Within HSE06 hybrid DFT, CaCrO4 (space group I41/amd) is found to have a heat of formation of -2.19 eV atom⁻¹. As measured, it has a formation enthalpy of -1379 kJ/mol, or -2.382 eV/atom (298.15 K).
RbInMo2O8 (space group #164) was studied in HSE06 hybrid DFT, where its atomic volume equals 19.3 Å³ per atom. In the lab, it shows a volume of 18.62 Å³/atom (diffraction).
Ni2In-type MnNiGa was studied in r2SCAN meta-GGA, where its atomic volume equals 12.9 Å³ per atom.
YW15Rh48 (space group #42) was studied in r2SCAN meta-GGA, where its ρ equals 14.27 g/cm3, its E_compound − E_competing phases equals 3 meV/atom, its cohesive energy of the solid equals 6.31 eV atom⁻¹ and its N(EF) equals 0.72 per eV per atom.